Simulation summary

crystal & symmetry & case & method & remark & result & measured \\
\hline
Ti3Sn & Pm-3m & As substituting for Sn, 1 in 8 & rVV10+SOC & - & DOS near E_F (about ±0.4 eV) 1.486 states/eV per atom & - \\
triclinic Fe-Al-In compound Fe₉Al₇In₅ & P1 & - & HSE03 & - & DOS near E_F (about ±0.4 eV) 0.271 states/eV per atom; spin polarisation of the electronic states near the Fermi level -24.18 %; largest atomic spin magnetic moment 2.812 μB & - \\
tetragonal Mg-Pt-Sn compound Mg₂Pt₉Sn & P4/mmm & neutral V_{Pt} (site 3 of 4), 24 atoms per supercell & HSE & - & DOS near E_F (about ±0.4 eV) 0.542 states/eV per atom & - \\
rhombohedral Ru-Co-Ni-Al compound Ru₂CoNi₂Al₃ & R3m & neutral Ru_{Al} (site 2 of 3), 32 atoms per supercell & N12 & - & DOS near E_F (about ±0.4 eV) 0.886 states/eV per atom; spin polarisation of the electronic states near the Fermi level -28.27 %; total spin moment per cell 10.91 μB; largest atomic spin magnetic moment 1.608 μB & - \\
Mo4ReS5Se5 & P1 & Cl substituting for Se (site 4 of 5), 1 in 10 & HSE06+D3(BJ) & doubtful: the cells may differ in a second way, such as a distortion that only some of them made, so their differences needn't come from the stated change & DOS near E_F (about ±0.4 eV) 0.113 states/eV per atom; spin polarisation of the electronic states near the Fermi level -2.79 %; total spin moment per cell 1.002 μB; largest atomic spin magnetic moment 0.639 μB & - \\
NbMoN2 & P63/mmc & F substituting for N, 25% F & HSE & - & DOS near E_F (about ±0.4 eV) 0.261 states/eV per atom & - \\
tetragonal La-Au compound La₂Au₃ & I4/mmm & In_{Au} (next to 6 Au and 8 La), sublattice concentration 1/15 & HSE & - & DOS near E_F (about ±0.4 eV) 0.482 states/eV per atom & - \\
tetragonal calcium copper arsenide (CaCu₈As₄) & I4/m & neutral V_{Cu} (11-fold site), 26 atoms per supercell & vdW-DF2 & - & DOS near E_F (about ±0.4 eV) 0.353 states/eV per atom & - \\
tetragonal hafnium titanium niobium nitride (HfTi₂NbN₄) & P4mm & neutral Ti_{Nb}, 32 atoms per supercell & r²SCAN & - & DOS near E_F (about ±0.4 eV) 0.411 states/eV per atom & - \\
CuNi2GeO6 & R3 & neutral Ni vacancy (site 1 of 2), 40-atom cell & r²SCAN & doubtful & DOS near E_F (about ±0.4 eV) 0.297 states/eV per atom & - \\
ScAg8 & I4/mmm & neutral Sc-on-Ag antisite (next to 11 Ag and 1 Sc), 27-atom cell & r²SCAN+SOC & - & DOS near E_F (about ±0.4 eV) 0.491 states/eV per atom & - \\
orthorhombic Ir-Ni-Ga compound Ir₂Ni₅Ga & Fmmm & Ge_{Ga}, sublattice concentration 1/4 & optB88-vdW & - & DOS near E_F (about ±0.4 eV) 1.321 states/eV per atom & - \\
MgNi5As2 & C2/m & - & DFT-LDA & - & DOS near E_F (about ±0.4 eV) 0.648 states/eV per atom & - \\
tetragonal Zr-Pd-Al compound ZrPdAl₅ & P4/mmm & Zn_{Al} (11-fold site), sublattice concentration 1/20 & HSE03 & - & DOS near E_F (about ±0.4 eV) 0.318 states/eV per atom & - \\
monoclinic tantalum ditelluride & C2/m & - & r²SCAN & - & DOS near E_F (about ±0.4 eV) 0.366 states/eV per atom & - \\
cubic Ta-Nb-W compound TaNbW₂ & F-43m & - & GGA-PBEsol & - & DOS near E_F (about ±0.4 eV) 0.679 states/eV per atom & - \\
Fe3Al & Cmcm & - & GGA-PBEsol & - & DOS near E_F (about ±0.4 eV) 0.893 states/eV per atom; spin polarisation of the electronic states near the Fermi level -12.33 %; largest atomic spin magnetic moment 2.139 μB & Fe3Al (Fm-3m): ordered moment 2.18 μB (for Fe) \\
V7Ge & Pm-3 & As substituting for Ge, 1 in 4 & MS-PBEl & - & DOS near E_F (about ±0.4 eV) 0.988 states/eV per atom & - \\
trigonal tantalum niobium vanadium nitride (TaNbVN₃) & P3m1 & C_{N} (next to 3 Nb and 3 Ta), 8.33% C doping & revTPSS & - & DOS near E_F (about ±0.4 eV) 0.278 states/eV per atom & - \\
rhombohedral Hf₂CN & R3m & - & DFT-LDA & - & DOS near E_F (about ±0.4 eV) 0.340 states/eV per atom & - \\
NbPt3 & I4/mmm & Pd substituting for Pt (site 1 of 2), 16.7% Pd & r²SCAN & - & DOS near E_F (about ±0.4 eV) 0.482 states/eV per atom & - \\
tetragonal Ca-Mg-Sc-Ru compound CaMg₂₆Sc₁₈Ru₉ & P4/mmm & - & GGA-PBEsol & - & DOS near E_F (about ±0.4 eV) 0.471 states/eV per atom & - \\
tetragonal Y₂Ni₄GeAs₃ & P-4m2 & - & GGA-PBEsol & - & DOS near E_F (about ±0.4 eV) 0.486 states/eV per atom & - \\
trigonal La₃Se₂S & P-3m1 & I_{S}, sublattice concentration 1/4 & WC & - & DOS near E_F (about ±0.4 eV) 0.594 states/eV per atom & - \\